1. NbGa3 (space group I4/mmm): r2SCAN V/N 15.7 Å3/atom; vs experiment: volume 15.69 Å³/atom (diffraction)
2. Li2Ge2Te3 (space group Cm, #8): r2SCANh V/N 26.1 Å3/atom